{"compound": "monoclinic KBi2", "space_group": "P2_1/m", "method": "r²SCAN+rVV10", "B0 [GPa]": 18}
{"compound": "PbCr2Sn3O8(PO4)4", "space_group": "P1", "method": "r²SCAN+rVV10", "G [GPa]": 31, "elastic modulus (E) [GPa]": 76}
{"compound": "orthorhombic GdSI", "space_group": "Pmmn", "method": "r²SCAN+rVV10", "net spin moment [μ_B/atom]": 0.0}
{"compound": "tetragonal Rb2LiPtF5", "space_group": "P4/mmm", "method": "r²SCAN+rVV10", "G [GPa]": 20, "elastic modulus (E) [GPa]": 52}
{"compound": "(010) monoclinic CsC6O3NH4 surface", "space_group": "P2_1/c", "method": "r²SCAN", "γ_surf [J/m2]": 0.1}
{"compound": "Sr2HfZrO6", "space_group": "P21/c", "method": "HSE", "theoretical Eg (direct) [eV]": 5.59, "theoretical Eg^SOC [eV]": 5.53}
{"compound": "UCoGeH2", "space_group": "P63/mmc", "method": "GGA-PBEsol", "volume [Å3/atom]": 11}
{"compound": "orthorhombic tantalum digermanide (TaGe2)", "space_group": "Pnma", "method": "r²SCAN", "net spin moment [μ_B/atom]": 0.0}
{"compound": "cubic ScCu24Al7", "space_group": "Pm-3m", "system": "Sc at infinite dilution", "method": "r²SCAN", "dopant solution energy [eV]": -0.05, "dopant solution energy at the solubility limit [eV]": 1.03, "volume change per dopant atom [Å³]": 7.5, "Eb (solute–vacancy) [eV]": 0.25}
{"compound": "monoclinic Rb3PbLa4Ta5O21", "space_group": "Pm", "method": "GGA-PBEsol", "crystal density [g/cm3]": 6.43, "ΔE vs. competing phases [meV atom⁻¹]": 78}
{"compound": "(0001) rhombohedral Sc2Ta3Hg2C4 surface", "space_group": "R-3m", "method": "r²SCAN", "work function φ [eV]": 4.2}
{"compound": "trigonal V5S6", "space_group": "P-31c", "method": "r²SCAN", "formation energy from the elements [eV per atom]": -1.3}
{"compound": "orthorhombic FeAlB", "space_group": "Cmcm", "method": "r²SCAN", "formation energy from the elements [eV per atom]": -0.2}
{"compound": "rhombohedral Na3V(SO4)3", "space_group": "R-3", "method": "r²SCAN, with faces that a learned potential relaxed and DFT didn't", "formation energy of a 5 nm nanoparticle from MLIP-relaxed slabs (no DFT relaxation) [eV per atom]": -1.861}
{"compound": "hexagonal Zn5Al", "space_group": "P6_3/mmc", "method": "r²SCAN+rVV10", "crystal density [g/cm3]": 6.80, "ΔE vs. competing phases [meV atom⁻¹]": 29, "cohesive energy per atom [eV per atom]": 2.00, "DOS at the Fermi level [per eV per atom]": 0.28}
{"compound": "pyrochlore calcium pyroantimonate", "method": "HSEsol", "volume [Å3/atom]": 12, "measured": "volume = 12.27 Å³/atom (diffraction)"}
{"compound": "rhombohedral BiAlO3", "system": "neutral vacant bismuth site (Va_Bi)", "method": "r²SCAN", "vacancy-induced change in total magnetic moment [μ_B]": 2.83}
{"compound": "orthorhombic scandium tungstate (Sc2W3O12)", "space_group": "Pbcn", "system": "(100) facet", "method": "r²SCAN", "γ_surf [J/m2]": 0.4}
{"compound": "monoclinic Ag2BeSiSe4", "space_group": "Pc", "method": "HSE", "theoretical energy gap [eV]": 2.5}
{"compound": "CsGaTeS", "space_group": "Cc", "method": "HSE", "theoretical Eg (direct) [eV]": 3.37, "theoretical Eg^SOC [eV]": 3.03}
{"compound": "triclinic CuIr7O17", "space_group": "P-1", "method": "r²SCAN", "G [GPa]": 90, "elastic modulus (E) [GPa]": 238}
{"compound": "triclinic Li6Mg6In6Te17Se", "space_group": "P1", "method": "the study of doping limits (r²SCAN, against HSE06's band edges)", "E_CBM − E_pin for n-type doping [eV]": 0.89, "EF − EV at the p-type doping limit [eV]": 0.75, "lower of the n-type and p-type doping limits [eV]": 0.75}
{"compound": "monoclinic Cd7(BO3)4", "space_group": "P2_1/c", "system": "neutral vacant cadmium site (Va_Cd)", "method": "r²SCAN", "vacancy-induced change in total magnetic moment [μ_B]": 0.00}
{"compound": "cubic MoCoGe", "space_group": "F-43m", "method": "r²SCAN", "B0 [GPa]": 205}